DFT results

DyAs (Fm-3m) by GGA-PBE -> lattice constant a 5.817 Å [measured: a = 5.79 Å (NaCl type, 298 K)]
CsCu2I3 (Cmcm) by r2SCAN+D4 -> lattice constant a 10.129 Å, lattice constant b 13.216 Å, lattice constant c 6.218 Å [measured: a = 10.505, b = 13.147, c = 6.072 Å (diffraction, on the paper's own axes)]
rock-salt NaI by revPBE+D3 -> lattice constant a 6.339 Å [measured: a = 6.47 Å (298 K)]
LaTi2Al20 (Fd-3m) by BEEF-vdW -> lattice constant a 14.719 Å [measured: a = 14.771 Å (298 K, diffraction)]
Na2CdGe2Se6 (Cc) by MS2 -> lattice constant a 7.641 Å, lattice constant b 13.246 Å, lattice constant c 12.136 Å, cell angle β 98.31 degrees
inverse Heusler Fe2CoGa by r2SCANh -> lattice constant a 5.766 Å
Tl3PS4 (Pnma) by BEEF-vdW -> lattice constant a 9.220 Å, lattice constant b 11.377 Å, lattice constant c 9.361 Å [measured: a = 8.733, b = 10.849, c = 8.959 Å (diffraction, on the paper's own axes)]
Hf2Au (I4/mmm) by BEEF-vdW -> lattice constant a 3.251 Å, lattice constant c 11.784 Å [measured: a = 3.231, c = 11.606 Å (diffraction)]
rhombohedral S (R-3) by AM05 (remark: it relaxed far from the starting structure) -> lattice constant a 14.879 Å, lattice constant c 10.206 Å [measured: a = 10.818, c = 4.28 Å (rhombohedral, S6 rings, 298 K, X-ray diffraction)]
Cs2SnP2Se6 (P21/c) by r2SCAN+D3 -> lattice constant a 10.096 Å, lattice constant b 12.803 Å, lattice constant c 11.318 Å, cell angle β 94.36 degrees
Pd(IO3)2 (Pbca) by r2SCAN+rVV10 -> lattice constant a 5.858 Å, lattice constant b 5.947 Å, lattice constant c 14.876 Å [measured: a = 5.839, b = 6.037, c = 15.071 Å (293 K, diffraction, on the paper's own axes)]
hexagonal Laves phase LaOs2 by BLYP -> lattice constant a 5.456 Å, lattice constant c 9.513 Å [measured: a = 5.419, c = 9.083 Å (MgZn2 type (C14))]
trigonal SbI3 by optB86b-vdW -> lattice constant a 7.421 Å, lattice constant c 20.601 Å [measured: a = 7.48, c = 20.9 Å (diffraction)]
ThSi2-type USi2 by BLYP -> lattice constant a 3.998 Å, lattice constant c 14.457 Å [measured: a = 3.922, c = 14.154 Å]
K3Nb2AsSe11 (Cc) by rVV10 -> lattice constant a 15.110 Å, lattice constant b 12.981 Å, lattice constant c 9.994 Å, cell angle β 100.69 degrees
D022 TaAl3 (I4/mmm) by RPBE -> lattice constant a 3.883 Å, lattice constant c 8.614 Å [measured: a = 5.433 Å (D0_22, enlarged cell, a is sqrt2 times conventional)]
Cs2HgSn3Se8 (P212121) by vdW-DF2 -> lattice constant a 8.281 Å, lattice constant b 13.259 Å, lattice constant c 19.408 Å [measured: a = 7.92, b = 12.666, c = 18.538 Å (293 K, diffraction, on the paper's own axes)]
rock-salt ZrN by optB88-vdW -> lattice constant a 4.595 Å [measured: a = 4.576 Å (cubic, powder)]
zircon TbVO4 by BLYP -> lattice constant a 7.291 Å, lattice constant c 6.395 Å [measured: a = 7.183, c = 6.331 Å (tetragonal zircon, diffraction)]
zinc-blende GaSb (F-43m) by r2SCAN+D3 -> lattice constant a 6.100 Å [measured: a = 6.12 Å (zincblende, 293 K)]
Ba2V4Te3O18 (C2/c) by RPBE (remark: it relaxed far from the starting structure) -> lattice constant a 21.272 Å, lattice constant b 6.067 Å, lattice constant c 15.425 Å, cell angle β 100.92 degrees
Be3Mn4Si3O12S (P-43n) by revPBE+D3 (remark: D3 may have made this false) -> lattice constant a 8.241 Å [measured: a = 8.294 Å (helvine)]
L21 Ru2HfSn by vdW-DF-cx -> lattice constant a 6.377 Å
NdB4 (P4/mbm) by PBE+D3 -> lattice constant a 7.182 Å, lattice constant c 4.088 Å [measured: a = 7.219, c = 4.102 Å (tetragonal)]